{"formula": "Ga2InB3As6", "sg": "P3m1, #156", "xc": "rev-vdW-DF2", "mass density [g/cm³]": 5.851, "mean nearest-neighbor separation [Å]": 2.295, "unit cell dimension a [Å]": 3.487, "lattice parameter c [Å]": 19.85, "average distance from the As site to its first coordination shell [Å]": 2.501}
{"formula": "MoNiSi", "sg": "F-43m, #216", "xc": "MACE-MPA-0 (machine-learned potential)", "E_form [eV atom⁻¹]": 0.01}
{"formula": "TiNbS3Se", "sg": "P3m1", "xc": "r2SCAN+rVV10", "calculated bandgap energy [eV]": 0.00}
{"formula": "alpha-SnS", "sg": "Pnma", "case": "-1.2% biaxial strain in the (100) plane", "xc": "rVV10", "cell volume per atom [A^3/atom]": 25.5, "lab value": "unstrained SnS (Pnma): volume 24.31 Å³/atom (diffraction)"}
{"formula": "NbWCN", "sg": "P3m1, #156", "case": "+2.25% (0001) biaxial strain, out-of-plane dimension fixed", "xc": "MACE-MPA-0 (machine-learned potential)", "E(ε) − E(0) [meV atom⁻¹]": 18.84, "average in-plane normal stress (+ tensile, − compressive) [GPa]": 11.70}
{"formula": "MgGeO3", "sg": "R-3, #148", "case": "in the unit cell of MgSiO3", "xc": "DFT-LDA", "calculated smallest valence-to-conduction band gap at the same k-point [eV]": 5.417, "lab value": "unstrained MgGeO3 (Pbca): optical gap 5.68 eV (polycrystal, 295 K, diffuse reflectance)"}
{"formula": "Ga2SeS", "case": "two-dimensional structure", "xc": "DFT (PBEsol)", "remark": "doubtful", "electron affinity (EA) [eV]": 3.63}
{"formula": "CaLiSi", "sg": "P4/nmm, #129", "xc": "r2SCAN meta-GGA", "calculated bandgap energy [eV]": 0.00}
{"formula": "wurtzite GaN", "sg": "P63mc", "xc": "SevenNet-0 (machine-learned potential)", "cell volume per atom [A^3/atom]": 11.7, "lab value": "volume 11.52 Å³/atom (diffraction)"}
{"formula": "Ba2SnTiO6", "sg": "P4/mmm, #123", "xc": "r2SCAN meta-GGA", "unit cell dimension a [Å]": 4.074, "lattice parameter c [Å]": 8.114, "mass density [g/cm³]": 6.623, "mean nearest-neighbor separation [Å]": 2.172, "d_min(Sn–first shell) [Å]": 2.037, "longest Sn–X distance (X = first-shell neighbor) [Å]": 2.101}
{"formula": "Sn3PbGe4Si4", "sg": "Cm, #8", "case": "under uniaxial strain of -1% in the [010] direction", "xc": "GFN1-xTB (tight binding)", "cell volume per atom [A^3/atom]": 26.4}
{"formula": "perovskite NaSbO3", "xc": "PET-MAD-S 1.6 (machine-learned potential)", "cell volume per atom [A^3/atom]": 11.3, "lab value": "volume 11.21 Å³/atom (diffraction)"}
{"formula": "ScGaAl2N4", "sg": "Pm", "case": "+0.75% uniaxial strain along [010]", "xc": "DFT (PBEsol)", "calculated smallest valence-to-conduction band gap at the same k-point [eV]": 3.133}
{"formula": "rock-salt YSe", "sg": "Fm-3m, #225", "case": "under biaxial strain of -1.2% in the (001) plane", "xc": "r2SCAN meta-GGA", "lowest zone-centre optic mode frequency (negative when imaginary) [cm⁻¹]": 201.1}
{"formula": "ideal beta-cristobalite GeO2", "case": "under biaxial strain of +1% in the (110) plane", "xc": "HSE06@PBE", "calculated smallest valence-to-conduction band gap at the same k-point [eV]": 4.179, "lab value": "unstrained GeO2 (rutile, P42/mnm): band gap 4.68 eV"}
{"formula": "ZrSnTe4", "sg": "P-3m1, #164", "case": "+1% (0001) biaxial strain, out-of-plane dimension fixed", "xc": "vdW-DF-cx", "D(E) averaged from about 0.2 eV below to about 0.2 eV above EF [states/eV per atom]": 0.324}
{"formula": "Ge2PBr", "case": "two-dimensional structure, biaxial in-plane strain ε = +2%", "xc": "HSEsol", "calculated bandgap energy [eV]": 1.54}
{"formula": "Hf2SiO", "sg": "R-3m, #166", "xc": "MACE-MPA-0 (machine-learned potential)", "remark": "doubtful: it relaxed to a cell whose proportions differ from the given one's by over 8%", "Hill shear modulus [GPa]": 32.72, "VRH Young's modulus [GPa]": 90.86, "elastic stiffness c11 [GPa]": 159.2, "elastic stiffness c12 [GPa]": 124.7, "elastic stiffness c13 [GPa]": 119.3, "elastic stiffness c33 [GPa]": 177.7}
{"formula": "In2Ga6Se5S3", "sg": "P3m1, #156", "case": "-2.25% (0001) biaxial strain, out-of-plane dimension fixed", "xc": "PBE+D3(BJ)", "E(ε) − E(0) [meV atom⁻¹]": 9.998, "average in-plane normal stress (+ tensile, − compressive) [GPa]": -2.881}
{"formula": "SnAs2S2Te2", "sg": "I-4m2, #119", "xc": "DFT-LDA", "remark": "doubtful: it includes the strain energy of another functional's geometry", "E_form [eV atom⁻¹]": 0.03}
{"formula": "NaPb", "sg": "P4/mmm, #123", "xc": "revPBE", "remark": "doubtful", "avg. Fermi velocity vF [10⁵ m/s]": 9.523}
{"formula": "TaNbW2", "sg": "P2/m, #10", "case": "+2% (001) biaxial strain, out-of-plane dimension fixed", "xc": "DFT (PBEsol)", "mean nearest-neighbor separation [Å]": 2.777, "d_min(W–first shell) [Å]": 2.772, "longest W–X distance (X = first-shell neighbor) [Å]": 2.842}
{"formula": "Ba2ZrRuO6", "sg": "P4/mmm, #123", "xc": "r2SCAN meta-GGA", "D(E) averaged from about 0.2 eV below to about 0.2 eV above EF [states/eV per atom]": 0.206, "spin polarization near the Fermi level [%]": -82.71, "maximum site-projected spin moment [μB]": 1.538}
{"formula": "GaBAs2", "sg": "R3m, #160", "case": "P = 3 GPa", "xc": "PET-MAD-S 1.6 (machine-learned potential)", "cell volume per atom [A^3/atom]": 17.5}